Computed values

orthorhombic TiMoN2 (space group Pmm2) by SevenNet-l3i5 (machine-learned potential) -> volume 10.2 Å³/atom
orthorhombic ordered Si0.5Ge0.5 (space group I2_12_12_1) by GFN1-xTB (tight binding) -> volume 23.1 Å³/atom
monoclinic ordered W0.75Mo0.25Si2 (space group C2/m), +3% biaxial strain in (001), no Poisson relaxation by MACE-MPA-0 (machine-learned potential) -> energy relative to the unstrained cell 49.19 meV/atom, mean in-plane stress, positive in tension 17.85 GPa
trigonal AlBN2 (space group P3m1), pressure: 4 GPa by AM05 (remark: without LO-TO splitting) -> highest zone-center phonon frequency 1035 cm-1
trigonal ordered WS1.75Se0.25 (space group P3m1) by PBE0@PBE -> calculated band gap 1.86 eV
monoclinic Rb3KCr2O5 (space group C2/c) by DFT (r2SCAN) -> net magnetic moment 0.00 μB/atom
triclinic Cd2B2O5 (cadmium pyroborate) (space group P-1), +1.5% (010) biaxial strain by DFT (PBE) -> volume 12.4 Å³/atom; vs experimental value: unstrained Cd2B2O5 (P-1): volume = 11.68 Å³/atom (293 K, diffraction)
hcp Rh (space group P63/mmc) by DFT (PBE) (remark: doubtful) -> density 12.13 g/cm³; vs experimental value: Rh (Fm-3m): density = 12.44 g/cm³ (at STP)
trigonal In2AlNAs2 (space group P3m1) by AM05 -> density of states within about 0.2 eV of the Fermi level 0.112 states/eV per atom
PtCuAl3 (space group P-3m1) by SevenNet-l3i5 (machine-learned potential) -> bulk modulus 125 GPa
monoclinic Zr3CN2 (space group C2/m) by optB88-vdW -> formation energy -1.76 eV/atom
rhombohedral SrTiO3 (strontium titanium trioxide) (space group R3m) by DFT (PBEsol) -> volume 11.8 Å³/atom; vs experimental value: SrTiO3 (Pm-3m): volume = 11.91 Å³/atom (diffraction)
Cu3Au-type TiPt3 by DFT (PBEsol) -> mean Fermi velocity 2.774 10⁵ m/s, Drude plasma energy (mean over directions) 2.610 eV, resistivity times mean free path, ρλ (mean over directions) 32.49 10⁻¹⁶ Ω m²
VPtSi (space group F-43m), at 16 GPa by SevenNet-0 (machine-learned potential) -> volume 15.2 Å³/atom
PbCl2-type barium dichloride, +1.5% (100) biaxial strain by DFT (PBEsol) -> volume 28.9 Å³/atom; vs experimental value: unstrained BaCl2 (Pnma): volume = 29.24 Å³/atom (diffraction)
monoclinic AgMnAsS3 (space group Cc), at the lattice parameters of AgHgAsS3 by DFT (PBE) -> net magnetic moment 0.83 μB/atom
trigonal MoSi3C4 (space group P3m1) by MACE-MPA-0 (machine-learned potential) -> bulk modulus 187 GPa
orthorhombic ordered Ga0.2Al0.8P (space group Imm2) by DFT (LDA) (remark: without LO-TO splitting) -> highest zone-center phonon frequency 452 cm-1
TiGeSiO6 (space group P2), -3% uniaxial strain along [010], other dimensions held by rigid-ion Morse (force field) -> energy relative to the unstrained cell 7.164 meV/atom, uniaxial stress, positive in tension -4.605 GPa
WMoS2Se2 (space group Cm) by PET-MAD-S 1.6 (machine-learned potential) (remark: doubtful: it includes the strain energy of another functional's geometry) -> formation energy -0.81 eV/atom
LaAgNi (space group P-6m2) by PET-OMat-S (machine-learned potential) -> lowest optical phonon at the zone centre (negative if imaginary) 61.06 cm⁻¹
monoclinic ordered GeS0.25Se0.25Te0.5 (space group Pm) by rev-vdW-DF2 (remark: doubtful: the gap is so narrow that the bands may be inverted) -> hole mass (harmonic mean over directions) 0.183 m_e
orthorhombic NaNbO3 (sodium metaniobate) (space group Amm2) by DFT (r2SCAN) -> density 4.374 g/cm³, mean distance to the nearest neighbour 2.004 Å, lattice constant a 3.911 Å, lattice constant b 5.603 Å, lattice constant c 5.678 Å, mean distance from the Na site to its 12 nearest neighbours 2.817 Å; vs experimental value: NaNbO3 (orthorhombic, Pbcm): density = 4.55 g/cm³
W2SiGe3 (space group Cm) by revPBE -> density of states within about 0.2 eV of the Fermi level 0.499 states/eV per atom